{"formula": "rhombohedral Au1 O2 Y1", "sg": "R-3m", "xc": "hybrid DFT (HSE06)", "computed Eg [eV]": 3.6}
{"formula": "tetragonal Pd1 Tl2", "sg": "I4/mcm", "xc": "DFT (r2SCAN)", "volume per atom [Å3/atom]": 23, "expt.": "volume 21.58 Å³/atom (diffraction)"}
{"formula": "GeMoO5", "sg": "P4/n", "xc": "DFT (r2SCAN)", "volume per atom [Å3/atom]": 12}
{"formula": "Mg2RhGa", "sg": "Fm-3m", "xc": "DFT (r2SCAN)", "volume per atom [Å3/atom]": 16}
{"formula": "full-Heusler Ru2VGe", "xc": "DFT (r2SCAN)", "modulus of rigidity (G) [GPa]": 120, "modulus of elasticity in tension [GPa]": 311}
{"formula": "CdGaBr3", "sg": "Pnma", "xc": "r2SCAN+rVV10", "formation energy per atom [eV atom⁻¹]": -0.8}
{"formula": "tetragonal Mg3 O12 S2 Se1", "sg": "I41/amd", "xc": "DFT (r2SCAN)", "net magnetization [μB per atom]": 0.0}
{"formula": "monoclinic Al4 As6 Ga3 Sb1", "sg": "C2", "case": "H_i", "xc": "r2SCAN, against HSE06's band edges", "donor ionization energy [eV]": 1.15, "depth of the deepest CTL from the closest band edge [eV]": 0.53, "acceptor ionisation energy (EA − EV) [eV]": 0.53, "formation energy of interstitial H⁺ with the Fermi level at the valence band maximum [eV]": 1.43}
{"formula": "triclinic Cs1 In2 Se6 Y3", "sg": "P-1", "xc": "r2SCAN+rVV10", "net magnetization [μB per atom]": 0.0}
{"formula": "monoclinic Ge16 Hf7 O48 Si1", "sg": "P2", "xc": "hybrid DFT (HSE06)", "formation energy per atom [eV atom⁻¹]": -2.3}
{"formula": "monoclinic S8 V6 Y1", "sg": "P2/m", "xc": "DFT (r2SCAN)", "computed Eg [eV]": 0.3}
{"formula": "monoclinic F1 O7 Sb1 Zn5", "sg": "Cm", "case": "start: HSE06", "xc": "GW (G₀W₀@HSE06)", "computed Eg [eV]": 4.1}
{"formula": "trigonal O6 Sn1 Ti2", "sg": "P-31m", "xc": "DFT (r2SCAN)", "high-frequency dielectric constant ε∞ (r2SCAN)": 5.65}
{"formula": "monoclinic Co2 Mo1 Nb3 Ni2 Si4", "sg": "Pm", "xc": "DFT (r2SCAN)", "modulus of rigidity (G) [GPa]": 125, "modulus of elasticity in tension [GPa]": 316}
{"formula": "orthorhombic Au2 Cu6 Pd4 Y1", "sg": "Immm", "case": "(110) surface plane", "xc": "DFT (r2SCAN)", "surface energy [J m⁻²]": 1.5}
{"formula": "tetragonal Be1 Cd1 Te2", "sg": "I-42d", "xc": "DFT (r2SCAN)", "K0 [GPa]": 49}
{"formula": "LiNbO3-type PbZnO3", "sg": "R3c", "case": "(01-12) surface", "xc": "DFT (r2SCAN)", "remark": "may be polar", "surface energy [J m⁻²]": 1.2}
{"formula": "hexagonal F1 H1 Mg1 O5 Pt2", "sg": "P63/m", "xc": "DFT (r2SCAN)", "modulus of rigidity (G) [GPa]": 25, "modulus of elasticity in tension [GPa]": 64}
{"formula": "PbThO4", "sg": "P21/c", "case": "(100) surface", "xc": "r2SCAN+rVV10", "remark": "about 1.0 eV more on a face of like energy", "E_vac − E_VBM (semilocal DFT) [eV]": 6.02, "electron affinity Eea calculated with a semilocal XC functional [eV]": 4.36}
{"formula": "tetragonal Be2 F6 Mg1", "sg": "P43212", "xc": "hybrid DFT (HSE06)", "volume per atom [Å3/atom]": 15}
{"formula": "tetragonal Pd1 Se1", "sg": "P42/m", "case": "(100) surface plane", "xc": "DFT (r2SCAN)", "work function [eV]": 5.3}
{"formula": "monoclinic Ag1 Hg2 In1 S4", "sg": "Cm", "case": "Va_Ag^{0}, in the silver-rich limit", "xc": "r2SCAN+rVV10", "defect formation energy [eV]": 1.0}
{"formula": "tetragonal Ag4 Cd6 In7 Li3 S20", "sg": "I-4", "xc": "DFT (r2SCAN)", "high-frequency dielectric constant ε∞ (r2SCAN)": 6.26}
{"formula": "tetragonal Be2 Ge1 P4 Si1", "sg": "I-42m", "case": "(102) surface plane", "xc": "r2SCAN+rVV10", "surface energy [J m⁻²]": 1.3}
{"formula": "monoclinic Hf1 O12 Pb2 Pt1 Sn2", "sg": "P2/c", "xc": "r2SCAN+rVV10", "density [g/cm^3]": 9.16, "cohesive energy Ec [eV atom⁻¹]": 5.05}
{"formula": "monoclinic Bi1 Cu2 S4 Sb1", "sg": "P21/m", "xc": "hybrid DFT (HSE06)", "computed Eg [eV]": 1.2}
{"formula": "cubic C3 Sc3 Zr1", "sg": "I4132", "xc": "DFT (r2SCAN)", "remark": "the magnetic order is undecided", "highest magnetic moment on any atom [μ_B]": 0.06, "net magnetization [T]": 0.11, "absolute DOS spin polarization at EF [%]": 7}
{"formula": "hexagonal Al1 B4 N2 Ti3", "sg": "P63/mmc", "xc": "DFT (r2SCAN)", "modulus of rigidity (G) [GPa]": 237, "modulus of elasticity in tension [GPa]": 548}
{"formula": "triclinic Mo1 O15 Ta1 Tc1 W2", "sg": "P-1", "xc": "hybrid DFT (HSE06)", "computed Eg [eV]": 2.7}
{"formula": "rhombohedral Cu1 F6 Na3", "sg": "R-3", "xc": "r2SCAN+U", "formation energy per atom [eV atom⁻¹]": -2.5}
{"formula": "NaBa2La5Zn16Al8", "sg": "P4/mmm", "xc": "r2SCAN+rVV10", "net magnetization [μB per atom]": 0.0}
{"formula": "hexagonal Cl14 Ni14 Rb1 Si14 Y21", "sg": "P-6", "xc": "r2SCAN+rVV10", "elongation ratio of the Wulff shape": 1, "flatness of the Wulff construction": 10.68, "Wulff area ratio A_{hkl}/A_total for the dominant form [%]": 85, "weighted surface energy of the Wulff shape [J m⁻²]": 0.26, "sphericity Ψ of the equilibrium particle shape": 0.43}